DFT-r2SCAN predicts that TiBi2FeO6 (space group R-3) ((0001) biaxial strain, ε_∥ = +3%, ε_⊥ = 0) has a calculated band gap of 0.80 eV. WC predicts that Hf2Ni4ZnAl (space group P-3m1) has a calculated band gap of 0.00 eV. DFT-HSE06 predicts that Sn5S2Te3 (space group R-3m) has a calculated band gap of 0.00 eV. HISS gives Rh4NiCu5 (space group P3m1) (+0.5% (0001) biaxial strain) a calculated band gap of 0.00 eV. DFT-r2SCAN predicts that GaAl3N4 (space group C2/m) has a calculated band gap of 3.92 eV. When Al0.75Ga0.25N (alloy, wurtzite, P63mc) is measured, the band gap is 5.25 eV (film, 300 K, deep-UV photoluminescence). RS-DDH predicts that ilmenite-type LiNbO3 (space group R-3) has a calculated band gap of 6.18 eV. As measured, LiNbO3 (R3c) has an optical gap of 3.85 eV (single crystal, congruent composition, absorption edge at 322 nm). DFT-r2SCAN gives cubic BaZrO3 (space group Pm-3m) (-3% biaxial strain in the (110) plane, other dimensions held) a calculated band gap of 3.75 eV. In experiments on unstrained BaZrO3 (cubic perovskite, Pm-3m), the band gap is 5.3 eV. DFT-HSE06 gives CdNi2 (space group Pnma) (remark: doubtful: the cell isn't fully relaxed) a calculated band gap of 0.00 eV. DSH predicts that Sc2VAsO8 (space group I-4) (+2% [001] uniaxial strain, lateral dimensions fixed) has a calculated band gap of 5.38 eV. DSH predicts that C3IN (space group P21/m) has a calculated band gap of 5.64 eV. DFT (LDA) gives Co6Cu2AgAl6 (space group Fmmm) a calculated band gap of 0.00 eV. HSE12 predicts that Fe2Co3Pt2Ni (space group I-4m2) has a calculated band gap of 0.00 eV. DFT (LDA) gives Ca2Al3Ga5 (space group C222) a calculated band gap of 0.00 eV. DFT-r2SCAN gives Sc2HfNiCu2Al3 (space group Amm2) a calculated band gap of 0.00 eV. DFT-HSE06 predicts that Y6In3O2 (space group I4/mmm) ((001) biaxial strain, ε_∥ = +2.4%, ε_⊥ = 0) has a calculated band gap of 0.00 eV. RS-DDH gives SiO2 (silicon(IV) oxide) (space group P6322) (-2.4% [0001] uniaxial strain) a calculated band gap of 9.91 eV. Experiment gives unstrained SiO2 (quartz, P3121) a band gap of 9.0 eV (approximate).